| formula | space group | functional | remark | magnetization M [μB per atom] | lab value |
|---|---|---|---|---|---|
| Ni3Mn2Si3 | Pnma, no. 62 | r2SCAN | the magnetic order is undecided | 0.0 | - |
| InAuMgS2 | P4/nmm, no. 129 | r2SCAN+rVV10 | - | 0.0 | - |
| Ti3C | Pbcn | r2SCAN | - | 0.0 | - |
| WV8Ge | P2/m, no. 10 | r2SCAN | - | 0.0 | - |
| CaMnHf2Se6 | C2/m | r2SCAN | - | 0.0 | - |
| Zn3V2O8 (trizinc divanadate) | Cmce, no. 64 | r2SCAN | - | 0.0 | - |
| NbCo2Si | Cmc21, no. 36 | r2SCAN | - | 0.0 | - |
| PtMnGe | Pnma, no. 62 | r2SCAN | - | 0.0 | PtMnGe (P-62c): saturation moment per atom 1.1 μB (powder, 1.8 K, SQUID magnetometry) |
| Sc2S3 (scandium sesquisulfide) | C2/m, no. 12 | r2SCAN+rVV10 | - | 0.0 | - |
| SrCaMoTe4 | P-1 | r2SCAN | - | 0.0 | - |
| MoTiSi2 | P4/mbm, no. 127 | r2SCAN | - | 0.0 | - |
| CrCu2O5 | I41/a, no. 88 | HSE06 | - | 0.0 | - |
| WVN3 | P63mc, no. 186 | r2SCAN | - | 0.0 | - |
| FeYSr3N4 | P21/c, no. 14 | r2SCAN | - | 0.0 | - |
| Ru4TiZrCr2Ba6K2O24 | C2/m, no. 12 | r2SCAN | the magnetic order is undecided | 0.0 | - |
| Y3B2 | P21/m, no. 11 | r2SCAN | the magnetic order is undecided | 0.2 | - |
| Ge2Se5 | I41cd, no. 110 | r2SCAN+rVV10 | - | 0.0 | - |
| PtPd4CoTiSc | P4/mmm, no. 123 | r2SCAN | - | 0.2 | - |
| Na2CN2 | C2/m | r2SCAN | - | 0.0 | - |
| NbZrBaSe5 | P-1, no. 2 | r2SCAN | the magnetic order is undecided | 0.0 | - |
| Ba2TiGe2O8 (barium titanium germanate) | P4bm, no. 100 | r2SCAN | - | 0.0 | - |
| Mo2Ti3C3N2 | P63/mmc, no. 194 | r2SCAN | - | 0.0 | - |
| IrCu2O5 | P-1, no. 2 | r2SCAN | - | 0.0 | - |
| Pt2BaSi2 | I4/mmm, no. 139 | r2SCAN | - | 0.0 | - |